{"formula": "alpha-GaN", "xc": "SevenNet-0+D3(BJ) (machine-learned potential)", "arithmetic mean of the Voigt and Reuss shear moduli [GPa]": 87.25, "E_VRH [GPa]": 226.5, "elastic stiffness c11 [GPa]": 317.2, "elastic stiffness c12 [GPa]": 145.7, "elastic stiffness c13 [GPa]": 105.6, "elastic stiffness c33 [GPa]": 333.5, "expt.": "shear modulus = 123 GPa (isotropic average of measured elastic constants), Young's modulus = 295 GPa (nanoindentation), C11 = 391 GPa (wurtzite), C12 = 145 GPa (wurtzite), C13 = 106 GPa (single crystal, 300 K), C33 = 390 GPa (wurtzite, 298 K)"}
{"formula": "InCuAl2O4", "sg": "P-6m2, hexagonal", "xc": "MACE-MPA-0 (machine-learned potential)", "arithmetic mean of the Voigt and Reuss shear moduli [GPa]": 76.00, "E_VRH [GPa]": 193.8, "elastic stiffness c11 [GPa]": 270.7, "elastic stiffness c12 [GPa]": 96.14, "elastic stiffness c13 [GPa]": 42.73, "elastic stiffness c33 [GPa]": 392.9}
{"formula": "HfWNb2Si4", "sg": "Pm, monoclinic", "xc": "PET-OMat-S (machine-learned potential)", "arithmetic mean of the Voigt and Reuss shear moduli [GPa]": 90.92, "E_VRH [GPa]": 234.0, "Poisson's ratio (Voigt–Reuss–Hill average)": 0.287, "polycrystalline longitudinal sound velocity [km s⁻¹]": 5.890, "transverse sound velocity vt of the polycrystalline aggregate [km s⁻¹]": 3.219, "Debye temperature from elastic constants [K]": 427.5}
{"formula": "Zr5TiN6", "sg": "Pmmm, orthorhombic", "xc": "PET-OMat-S (machine-learned potential)", "arithmetic mean of the Voigt and Reuss shear moduli [GPa]": 130.1, "E_VRH [GPa]": 330.2, "Poisson's ratio (Voigt–Reuss–Hill average)": 0.269, "polycrystalline longitudinal sound velocity [km s⁻¹]": 7.713, "transverse sound velocity vt of the polycrystalline aggregate [km s⁻¹]": 4.336, "Debye temperature from elastic constants [K]": 631.7}
{"formula": "wurtzite CdTe", "sg": "P63mc", "xc": "MACE-MPA-0 (machine-learned potential)", "arithmetic mean of the Voigt and Reuss shear moduli [GPa]": 11.72, "E_VRH [GPa]": 31.44, "elastic stiffness c11 [GPa]": 49.78, "elastic stiffness c12 [GPa]": 28.60, "elastic stiffness c13 [GPa]": 20.28, "elastic stiffness c33 [GPa]": 60.01, "expt.": "CdTe (F-43m): shear modulus = 14.2 GPa, Young's modulus = 35.9 GPa (ceramic, 298 K, hot pressed)"}
{"formula": "TiNb2Si6", "sg": "C222, orthorhombic", "xc": "PET-OMAD-S (machine-learned potential)", "arithmetic mean of the Voigt and Reuss shear moduli [GPa]": 111.7, "E_VRH [GPa]": 269.4, "Poisson's ratio (Voigt–Reuss–Hill average)": 0.206, "polycrystalline longitudinal sound velocity [km s⁻¹]": 7.602, "transverse sound velocity vt of the polycrystalline aggregate [km s⁻¹]": 4.626, "Debye temperature from elastic constants [K]": 628.0}
{"formula": "Lu2In3Al3", "sg": "Pmm2, orthorhombic", "xc": "PET-OMAD-S (machine-learned potential)", "arithmetic mean of the Voigt and Reuss shear moduli [GPa]": 33.24, "E_VRH [GPa]": 85.95}
{"formula": "Pd2FeCo", "sg": "Pmm2, orthorhombic", "xc": "PET-OMat-S (machine-learned potential)", "arithmetic mean of the Voigt and Reuss shear moduli [GPa]": 46.18, "E_VRH [GPa]": 126.7, "Poisson's ratio (Voigt–Reuss–Hill average)": 0.371, "polycrystalline longitudinal sound velocity [km s⁻¹]": 4.755, "transverse sound velocity vt of the polycrystalline aggregate [km s⁻¹]": 2.151, "Debye temperature from elastic constants [K]": 302.3}
{"formula": "alpha-HgS", "xc": "PET-MAD-S 1.6+D3(BJ) (machine-learned potential)", "arithmetic mean of the Voigt and Reuss shear moduli [GPa]": 13.98, "E_VRH [GPa]": 35.94, "elastic stiffness c11 [GPa]": 43.26, "elastic stiffness c12 [GPa]": 14.12, "elastic stiffness c13 [GPa]": 21.38, "elastic stiffness c33 [GPa]": 54.84, "expt.": "C11 = 35.36 GPa (α (cinnabar), single crystal, constant electric field), C12 = 7.02 GPa (cinnabar, single crystal), C13 = 8.66 GPa (α (cinnabar), single crystal, constant electric field), C33 = 50.92 GPa (α (cinnabar), single crystal, constant electric field)"}
{"formula": "NbP", "sg": "P6_3/mmc, hexagonal", "xc": "PET-OMAD-S (machine-learned potential)", "arithmetic mean of the Voigt and Reuss shear moduli [GPa]": 104.2, "E_VRH [GPa]": 261.8, "energy per atom referenced to the I41md structure [meV/atom]": 61.80, "Poisson's ratio (Voigt–Reuss–Hill average)": 0.256, "polycrystalline longitudinal sound velocity [km s⁻¹]": 6.933, "transverse sound velocity vt of the polycrystalline aggregate [km s⁻¹]": 3.972}
{"formula": "Pd2AgBi", "sg": "Fm-3m, cubic", "xc": "PET-OMAD-S (machine-learned potential)", "arithmetic mean of the Voigt and Reuss shear moduli [GPa]": 22.56, "E_VRH [GPa]": 63.81, "elastic stiffness c11 [GPa]": 132.0, "elastic stiffness c12 [GPa]": 120.1, "elastic stiffness c44 [GPa]": 50.12, "Poisson's ratio (Voigt–Reuss–Hill average)": 0.414}
{"formula": "In3PAsSb", "sg": "Imm2", "xc": "PET-OMAD-S+D3(BJ) (machine-learned potential)", "arithmetic mean of the Voigt and Reuss shear moduli [GPa]": 21.89, "E_VRH [GPa]": 58.16, "Poisson's ratio (Voigt–Reuss–Hill average)": 0.329, "HV (empirical estimate) [GPa]": 3.305, "polycrystalline longitudinal sound velocity [km s⁻¹]": 3.915, "transverse sound velocity vt of the polycrystalline aggregate [km s⁻¹]": 1.978}
{"formula": "In2Al4AsPSb4", "sg": "P3m1", "xc": "PET-OMAD-S+D3(BJ) (machine-learned potential)", "arithmetic mean of the Voigt and Reuss shear moduli [GPa]": 23.43, "E_VRH [GPa]": 61.67, "elastic stiffness c11 [GPa]": 88.49, "elastic stiffness c12 [GPa]": 38.16, "elastic stiffness c13 [GPa]": 35.45, "elastic stiffness c33 [GPa]": 109.3}
{"formula": "pyrite-type CdSe2", "xc": "WC", "arithmetic mean of the Voigt and Reuss shear moduli [GPa]": 20.63, "E_VRH [GPa]": 55.66, "elastic stiffness c11 [GPa]": 86.62, "elastic stiffness c12 [GPa]": 48.76, "elastic stiffness c44 [GPa]": 21.85}
{"formula": "ilmenite-type MgGeO3", "sg": "R-3", "xc": "r2SCAN+rVV10", "arithmetic mean of the Voigt and Reuss shear moduli [GPa]": 109.9, "E_VRH [GPa]": 276.9, "elastic stiffness c11 [GPa]": 388.0, "elastic stiffness c12 [GPa]": 147.7, "elastic stiffness c13 [GPa]": 90.48}
{"formula": "Ni5Au2", "sg": "C2/m, monoclinic", "xc": "MACE-MPA-0 (machine-learned potential)", "arithmetic mean of the Voigt and Reuss shear moduli [GPa]": 58.41, "E_VRH [GPa]": 156.7}